Simulation summary

| Crystal | Symmetry | Case | Functional | Result | measured |
|---|---|---|---|---|---|
| M-YTaO4 | No. 15 | niobium replacing yttrium (NbY), substituted fraction x = 1/4 | DFT-HSE06 | theoretical widest gap near the Fermi level 3.059 eV; theoretical gap between filled and empty levels 1.897 eV; net spin moment of the cell 2 μB; largest spin moment on one atom 1.256 μB | undoped YTaO4 (C2/c): band gap = 5.0 eV (transmittance) |
| Tl2CdTiO4 | No. 82 | - | BEEF-vdW | onset of strong absorption (10 per μm) 2.694 eV; reflectance at 589 nm 19.39 %; refractive index at 589 nm 2.573; extinction coefficient at 589 nm 0.001; refractive index at 193 nm 1.873; extinction coefficient at 193 nm 1.587 | - |